1. NaRhS2 in R3m: r²SCAN volume 17.9 Å³ per atom
2. orthorhombic NiCa<sub>2</sub>As in Amm2: r²SCAN net moment 0.10 μB per atom
3. orthorhombic PdKRbP<sub>2</sub> in Cmcm, element: Rb: r2SCAN, harmonic root-mean-square displacement of Rb along one axis at 298 K by r2SCAN 0.176 Å
4. AgBiS2 in R-3m: HSE volume 22.4 Å³ per atom [experiment: AgBiS2 (P-3m1): volume = 22.79 Å³/atom (diffraction)]